Computed values

Compound & Space group & Case & Theory & Remark & Result & expt. \\
\hline
SnGe3RuP4 & P1 & - & PBEsol & doubtful & static k value 23.6 & - \\
Mo2CSi & Imm2 & - & LDA & - & formation enthalpy 0.00 eV per atom & - \\
Hg$_4$SnPb$_3$S$_4$ & P3m1 & - & r2SCAN & - & formation enthalpy -0.32 eV per atom & - \\
GaAsSe$_3$Te & P1 & - & PBEsol & - & cell length a 5.095 angstrom; b lattice parameter 6.971 angstrom; unit-cell parameter c 5.941 angstrom; density 4.599 g cm⁻³; average nearest-neighbor distance 2.430 angstrom; mean nearest-neighbour (NN) distance of arsenic for a coordination number of 4 2.638 angstrom & - \\
CuO & Fm$\bar{3}$m & - & vdW-DF-C09 & - & mean atomic volume 9.2 Å3/atom & CuO (C2/c): volume = 10.13 Å³/atom (diffraction) \\
Zr$_3$TiV$_2$C$_6$ & P3m1 & - & PBEsol & without LO-TO splitting & top zone-centre optical mode 699 cm-1 & - \\
TaSnSe$_2$ & P$\bar{6}$m2 & -0.75% strain applied along the [1$\bar{1}$00] axis & HSE06 & without LO-TO splitting & top zone-centre optical mode 291 cm-1 & - \\
MnFe$_2$Co & I4/mmm & - & MACE-MPA-0 (machine-learned potential) & - & incompressibility 107 GPa & - \\
K$_2$TeBr$_4$I$_2$ & I4/m & - & SOGGA11 & - & incompressibility 8 GPa & - \\
quaternary Heusler MnCoNiSn & - & (001) biaxial strain, ε = +0.5% & AM05 & - & near-Fermi-level density of states (DOS, window half-width ≈ 0.2 eV) 0.866 states/eV per atom; mean carrier speed at the Fermi energy 3.264 10⁵ m/s; spin polarisation near the Fermi level -44.02 %; max. atomic spin moment m$_s$ 3.319 μB; E$_{strained}$ − E$_{unstrained}$ 0.007 meV atom⁻¹; ⟨σ$_∥$⟩ (tension positive) 0.090 GPa & - \\
Cd$_2$Zn$_2$STe$_3$ & Pm & - & PBEsol & without LO-TO splitting & top zone-centre optical mode 248 cm-1 & - \\
Mn2Co4Al3In3 & I4/mmm & - & HISS & - & calculated band gap 0.00 eV & - \\